Q: What does hybrid DFT (HSE06) give for trigonal ZrSnS₄ (space group P3m1, #156)?
A: The computed largest gap near E_F is 1.869 eV and the computed HOMO-LUMO energy gap ΔE_HL is 1.869 eV.

Q: What does B3LYP give for a molybdenum-on-antimony substitution (Mo_Sb) in tetragonal BSbO₄ (space group I4₁/amd, #141) (doped with 25% molybdenum) (remark: doubtful)?
A: The computed largest gap near E_F is 1.935 eV.

Task: estimate the mBJ result for Se substituting for As (next to 1 B) in Al2BAs3 (space group P3m1) (1 in 12).
Answer: computed largest gap near E_F 1.067 eV and computed HOMO-LUMO energy gap ΔE_HL 0.000 eV

Q: What does hybrid DFT (HSE06) give for neutral scandium on the gallium site (Sc_Ga) in orthorhombic ordered Ga₀.₂₅Sc₀.₇₅N (space group Pmmm, #47) (supercell size: 32 atoms)?
A: The computed largest gap near E_F is 1.399 eV and the computed HOMO-LUMO energy gap ΔE_HL is 1.399 eV.

Task: estimate the vdW-DF-cx result for a neutral Li vacancy (6-fold site) in NaLi3H8N4 (space group I-4) (32-atom cell).
Answer: computed largest gap near E_F 1.977 eV and computed HOMO-LUMO energy gap ΔE_HL 0.245 eV

Task: estimate the DFT (PBEsol) result for a neutral Al-on-La antisite in LaYAl2O6 (space group R32) (40-atom cell).
Answer: computed largest gap near E_F 4.245 eV and computed HOMO-LUMO energy gap ΔE_HL 4.245 eV

Task: estimate the DFT (PBEsol) result for trigonal TiSiC₂ (space group P3m1, #156).
Answer: computed largest gap near E_F 1.067 eV and computed HOMO-LUMO energy gap ΔE_HL 1.067 eV

Task: estimate the DFT (LDA) result for a two-dimensional structure of germanium disulfide.
Answer: computed largest gap near E_F 1.525 eV and computed HOMO-LUMO energy gap ΔE_HL 1.525 eV

Q: What does HSEsol give for HfTi3O8 (space group Amm2)?
A: The computed largest gap near E_F is 4.484 eV and the computed HOMO-LUMO energy gap ΔE_HL is 4.484 eV.

Task: estimate the PBE0@PBE result for a neutral germanium vacancy (V_Ge) in orthorhombic hafnium germanate (space group Cmmm, #65) (supercell size: 24 atoms).
Answer: computed largest gap near E_F 2.921 eV, computed HOMO-LUMO energy gap ΔE_HL 1.939 eV, total spin magnetic moment of the cell 3.996 μ_B and maximum local spin moment 0.604 μ_B

Task: estimate the HSEsol result for trigonal ordered MgS₀.₅Se₀.₅ (space group P3m1, #156).
Answer: computed largest gap near E_F 3.680 eV and computed HOMO-LUMO energy gap ΔE_HL 3.680 eV

Experiment gives GaTe0.5Se0.5 (alloy, monoclinic, C2/m) a band gap of 1.8 eV (nanostructure, photoluminescence).
Q: What does PBEsol+D3(BJ) give for hexagonal ordered GaTe₀.₅Se₀.₅ (space group P6₃mc, #186)?
A: The computed largest gap near E_F is 0.326 eV and the computed HOMO-LUMO energy gap ΔE_HL is 0.326 eV.

Q: What does AM05 give for a neutral native cesium interstitial (Csᵢ) in triclinic ordered Cs₀.₅K₀.₅TlO (space group P1̄, #2) (supercell size: 36 atoms)?
A: The computed largest gap near E_F is 1.290 eV and the computed HOMO-LUMO energy gap ΔE_HL is 0.000 eV.

Q: What does HSE06@PBE give for a nitrogen-on-oxygen substitution (N_O) (next to 4 Y) in trigonal lanthanum yttrium oxide (space group P3̄m1, #164) (1 out of 18)?
A: The computed largest gap near E_F is 3.535 eV, the computed HOMO-LUMO energy gap ΔE_HL is 1.601 eV, the total spin magnetic moment of the cell is 1 μ_B and the maximum local spin moment is 0.215 μ_B.

Task: estimate the hybrid DFT (HSE06) result for B3Al4NAs6 (space group Cm).
Answer: computed largest gap near E_F 0.380 eV and computed HOMO-LUMO energy gap ΔE_HL 0.380 eV

Q: What does hybrid DFT (HSE06) give for neutral selenium on the tellurium site (Se_Te) in a sheet of WSeTe (supercell size: 36 atoms)?
A: The computed largest gap near E_F is 1.966 eV and the computed HOMO-LUMO energy gap ΔE_HL is 1.966 eV.

In the lab, CsMgCl3 (P63/mmc) shows a band gap of 8.5 eV.
Task: estimate the HSE06@PBE result for hexagonal cesium magnesium chloride (space group P6₃/mmc, #194).
Answer: computed largest gap near E_F 6.701 eV and computed HOMO-LUMO energy gap ΔE_HL 6.701 eV

Task: estimate the RPBE result for a neutral In interstitial in InGaPAs (space group R3m) (28-atom cell).
Answer: computed largest gap near E_F 0.273 eV and computed HOMO-LUMO energy gap ΔE_HL 0.000 eV

Q: What does PBE0@PBE give for monoclinic ordered Ge₀.₅Si₂.₅N₄ (space group Pm, #6)?
A: The computed largest gap near E_F is 6.317 eV and the computed HOMO-LUMO energy gap ΔE_HL is 6.317 eV.

Q: What does DFT (PBE) give for a fluorine-on-oxygen substitution (F_O) (next to 1 Ga and 3 Sc) in trigonal ScInGa₂O₆ (space group P3̄m1, #164) (1 out of 18)?
A: The computed largest gap near E_F is 1.909 eV and the computed HOMO-LUMO energy gap ΔE_HL is 0.000 eV.

Q: What does DFT (LDA) give for a neutral Cd interstitial in Rb2CdCl4 (space group I4/mmm) (35-atom cell)?
A: The computed largest gap near E_F is 1.565 eV and the computed HOMO-LUMO energy gap ΔE_HL is 1.364 eV.

When undoped In2O3 (Ia-3) is measured, the band gap is 2.6 eV.
Q: What does r2SCAN+rVV10 give for a neutral native oxygen interstitial (Oᵢ) in Rh2O3(III)-type indium oxide (supercell size: 40 atoms)?
A: The computed largest gap near E_F is 1.226 eV and the computed HOMO-LUMO energy gap ΔE_HL is 1.226 eV.

Task: estimate the DFT (PBEsol) result for LiGaSiO4 (space group C2/m).
Answer: computed largest gap near E_F 3.537 eV and computed HOMO-LUMO energy gap ΔE_HL 3.537 eV

Task: estimate the DFT (PBE) result for a neutral Al-on-As antisite in Al2AsSb (space group P-4m2) (32-atom cell).
Answer: computed largest gap near E_F 0.242 eV and computed HOMO-LUMO energy gap ΔE_HL 0.000 eV